Computed values

When Li2TlI3 in P-4m2, #115 (at 4 GPa) is calculated with AM05, the cell volume per atom is 28.9 Å³ per atom.
We ran BEEF-vdW on NbPt6Ga in P4/mmm, #123 and found that its cell volume per atom is 15.9 Å³ per atom.
We ran MACE-MPA-0 (machine-learned potential) on AlB2-type VB2 in P6/mmm (+3% uniaxial strain along [0001]) and found that its cell volume per atom is 8.0 Å³ per atom. In experiments on unstrained VB2 (P6/mmm), the volume is 7.93 Å³/atom (295 K, diffraction).
When CaAuSi in P-6m2 is calculated with LDA (remark: doubtful: it relaxed to a cell whose proportions differ from the given one's by over 8%), the cell volume per atom is 19.7 Å³ per atom.
We ran rigid-ion Morse (force field) on 2H-CuAlO2 in P63/mmc (+2% biaxial strain in the (11-20) plane) and found that its cell volume per atom is 10.1 Å³ per atom. In the lab, unstrained CuAlO2 (P63/mmc) shows a volume of 9.99 Å³/atom (diffraction).
We ran PET-OMat-S (machine-learned potential) on ZrNiGe half-Heusler (+1.5% biaxial strain in the (001) plane) and found that its cell volume per atom is 17.3 Å³ per atom.
We ran HSE06 on RbSrSbCl6 in P312, #149 and found that its cell volume per atom is 36.6 Å³ per atom.
We ran GGA-PBEsol on VFePt2 in P4/mmm, #123 (remark: doubtful) and found that its cell volume per atom is 13.5 Å³ per atom.
We ran r²SCAN+D3(BJ) on PdSnSe4 in C2/m, #12 and found that its cell volume per atom is 23.3 Å³ per atom.
When Sc3NbO in Pm-3m, #221 is calculated with GGA-PBEsol, the cell volume per atom is 16.7 Å³ per atom.
We ran r²SCAN on HfTi2C3 in P3m1, #156 and found that its cell volume per atom is 14.0 Å³ per atom.
We ran HSEsol on BaTiF6 in Fm-3m and found that its cell volume per atom is 21.7 Å³ per atom.